optB86b-vdW predicts that Heusler Co2MnSi (Fm-3m) has a volume of 11.0 Å³/atom. As measured, it has a volume of 11.09 Å³/atom (diffraction).
PBE predicts that bixbyite Sc2O3 has a lattice constant a of 9.893 Å. When it is measured, a = 9.86 Å.
RPA gives tetragonal SrC2 (geometry optimized with r2SCAN) a cohesive energy of 5.49 eV per atom.
r2SCAN+rVV10 predicts that hexagonal InSc3 has a magnetic moment of 0.47 μB/atom. Measurements on it find a saturation moment per atom of 0.045 μB (hexagonal).
rVV10 gives HoPt3 intermetallic (Pm-3m) a formation energy of -1.04 eV/atom.
an optimally tuned hybrid with spin-orbit coupling gives K2AgVS4 (Fddd) (on the r2SCAN+rVV10 structure) a calculated band gap of 2.85 eV.
r2SCAN gives gamma′-Fe4N (Pm-3m) a volume of 10.9 Å³/atom. In the lab, Fe4N (P-43m) shows a volume of 10.89 Å³/atom (diffraction).
rev-vdW-DF2 predicts that the erbium aluminum oxide Er3Al5O12 (Ia-3d) has a lattice constant a of 11.986 Å. Measurements on Er3Al5O12 (Ia-3d) find a = 11.98 Å (garnet).
r2SCAN+D3 gives natrotantite (Ta4Na2O11) a formation energy of -3.01 eV/atom.
revPBE gives Ba (Im-3m) a bulk modulus of 8 GPa. In experiments on Ba (Im-3m), the bulk modulus is 10 GPa.
vdW-DF-cx gives the cesium copper chloride Cs2CuCl4 (Pnma) (remark: in its own antiferromagnetic order) a magnetic moment of 0.00 μB/atom. Measurements on Cs2CuCl4 (tetragonal layered, I4/mmm) find a saturation moment per atom of 0.1557 μB (in the basal plane, 2 K, SQUID magnetization).
revTPSS predicts that rock-salt NbC (remark: the same as without the splitting, since it is a metal in revTPSS) has a highest phonon at Γ with LO-TO splitting of 547 cm⁻¹.
r2SCAN predicts that rock-salt TiC (Fm-3m) has a bulk modulus of 264 GPa. Experiment gives it a bulk modulus of 254 GPa.
BLYP gives sulvanite Cu3NbS4 (P-43m) a volume of 23.1 Å³/atom. As measured, it has a volume of 20.80 Å³/atom (294 K, diffraction).
evGW0 predicts that spinel ZnGa2O4 (Fd-3m) (on the r2SCAN structure) has a calculated band gap of 5.30 eV.
r2SCAN predicts that the cobalt phosphide CoP (Pnma) has a spin moment of Co of 0.31 μB.
HSE06+D3 gives bismuthinite (Bi2S3) (Pnma) a lattice constant a of 11.036 Å, a lattice constant b of 3.932 Å and a lattice constant c of 10.888 Å. Measurements on Bi2S3 (Pnma) find a = 11.322 Å (powder X-ray diffraction, on the paper's own axes).
LDA gives the potassium gold tin sulfide K2Au2SnS4 (P-1) a lattice constant a of 7.032 Å, a lattice constant b of 7.978 Å, a lattice constant c of 8.872 Å, a cell angle α of 72.45 degrees, a cell angle β of 83.57 degrees and a cell angle γ of 70.05 degrees.
r2SCAN+rVV10 gives the niobium germanide Nb5Ge3 (I4/mcm) a lattice constant a of 10.166 Å and a lattice constant c of 5.122 Å. Experimentally, Nb5Ge3 (I4/mcm) has a = 10.165, c = 5.135 Å (tetragonal, X-ray diffraction).
PBE+D3 gives RbClO3 (R3m) (remark: without LO-TO splitting) a highest zone-center phonon of 901 cm-1.
BLYP predicts that fluorite-type SrCl2 has a calculated band gap of 5.08 eV. When it is measured, the band gap is 7.5 eV.
revPBE+D3 predicts that chalcopyrite FeCuS2 (remark: D3 may have made this false) has a lattice constant a of 5.158 Å and a lattice constant c of 10.122 Å. When FeCuS2 (I-42d) is measured, a = 5.25 Å (chalcopyrite, 298 K).
HSE06 gives the manganese bromide MnBr2 (P-3m1) a spin moment of Mn of 4.57 μB. In the lab, it shows an ordered moment of 5 μB (trigonal, for Mn, 1.35 K).
r2SCAN0 predicts that the lithium zinc phosphide LiZnP (F-43m) (geometry optimized with r2SCAN) has a calculated band gap of 2.71 eV. Experimentally, it has a band gap of 2.04 eV (direct).
r2SCAN+D4 predicts that AgIO3 (Pca21) has a volume of 15.2 Å³/atom. In experiments on AgIO3 (Pca21), the volume is 15.94 Å³/atom (diffraction).
HSE06 predicts that Ba4Ge3S9Cl2 (P6_3) has a calculated band gap of 3.86 eV. Experimentally, it has a band gap of 2.91 eV (hexagonal).
HSE06+D3 gives cubanite (Fe2CuS3) (remark: D3 may have made this false; in its own antiferromagnetic order) a magnetic moment of 0.00 μB/atom.
r2SCAN predicts that half-Heusler SnNiZr has a bulk modulus of 131 GPa.
PBEsol predicts that rutile MnF2 has an electronic permittivity of 3.04. When it is measured, the electronic permittivity is 2.25 (rutile, single crystal, along c, infrared reflectivity).
DD-r2SCANH gives ilmenite-type TiMgO3 (geometry optimized with r2SCAN) a calculated least direct gap of 6.20 eV. Experiment gives TiMgO3 (R-3) a band gap of 3.7 eV (geikielite).
r2SCAN predicts that monoclinic GeP has a lattice constant a of 16.246 Å, a lattice constant c of 9.582 Å and a cell angle β of 106.30 degrees. In experiments on GeP (C2/m), a = 15.14, b = 3.638, c = 9.19 Å (on the paper's own axes).
B3LYP gives the cesium thulium zinc telluride CsTmZnTe3 (Cmcm) a lattice constant a of 4.487 Å, a lattice constant b of 17.591 Å and a lattice constant c of 11.853 Å. Experimentally, it has a = 4.347, b = 16.712, c = 11.516 Å (153 K, diffraction, on the paper's own axes).